monoclinic Ga$_4$Mg$_2$Sr$_3$ (C2/m)
functional: DFT-r2SCAN
principal EFG component V$_{zz}$ at the Mg site: -0.80 ×10²¹ V/m²
EFG asymmetry parameter η at the Mg site: 0.62
size of the Mg NMR quadrupolar coupling C$_Q$: 3.83 MHz
highest NQR transition frequency for Mg: 1.08 MHz

Na₂PuBr₅ (Cmcm, #63)
functional: r2SCAN+U
magnetic moment per atom: 0.62 μB/atom

CsHg(NO3)Cl2 (P63/mmc)
functional: r2SCAN shifted to the HSE06 gap
long-wavelength refractive index: 1.70
electronic contribution to the dielectric constant: 2.89
real part of the complex refractive index at 589 nm: 1.72
zero-frequency electronic birefringence Δn(0): 0.049
birefringence value (Δn) at λ = 589 nm: 0.053
V$_d$: 43
experimental value: size of the birefringence = 0.145 (at 546 nm)

C20H26N4 (P-1)
functional: r2SCAN+SOC
VB spin splitting: 0.00 meV
k-linear spin-splitting coefficient of the valence band: 0.00 eV Å
magnitude of the conduction-band spin splitting: 0.00 meV
CB spin-splitting coefficient α: 0.00 eV Å